DFT results

Formula; Symmetry; System; experiment; Method; Remark; Result
ZnHgS2; Pmn21; -; -; PBEsol; -; mean electron effective mass 0.08 electron masses
KAgN2S6; R3m; -; -; PET-OMat-S (machine-learned potential); doubtful: the cell and its end members may not have kept one structure; energy of mixing from KNS3 and AgNS3 in the R3m structure 24.29 meV/atom
Ga8PAs7; R3m; -; -; PET-OMat-S (machine-learned potential); -; "mean lattice thermal conductivity at 300 K 22.81 W/(m K); lattice thermal conductivity across the c axis at 300 K 24.98 W/(m K); lattice thermal conductivity along the c axis at 300 K 18.47 W/(m K); mean lattice thermal conductivity at 300 K with a single isotope of each element 23.19 W/(m K)"
WSSe; R3m; +1.5% biaxial strain in the (0001) plane; WSSe (alloy, P63/mmc): optical gap = 1.77 eV (1 layer, micro-photoluminescence peak); GFN1-xTB (tight binding); doubtful: it relaxed to a cell whose proportions differ from the given one's by over 8%; theoretical smallest direct gap 1.905 eV
cadmium nitride (Cd3N2); R-3c, no. 167; -; Cd3N2 (Ia-3): formation enthalpy = 162 kJ/mol (298 K); r2SCAN; -; formation energy 0.44 eV per atom
InGaN2; R-3m, no. 166; pressurized to 3 GPa; In0.5Ga0.5N (alloy, wurtzite, P63mc): band gap = 1.75 eV (film, 295 K, optical absorption); PBEsol; -; theoretical smallest direct gap 0.681 eV
In3AlP4; Pm, no. 6; -; In3AlP4 (alloy, P63mc): band gap = 2.05 eV (nanostructure, 300 K, cathodoluminescence); r²SCAN+SOC; -; theoretical smallest direct gap 1.602 eV
Nb3Mn2Fe; P4/mmm, no. 123; -; -; MACE-MPA-0 (machine-learned potential); -; volume 14.5 Å³ per atom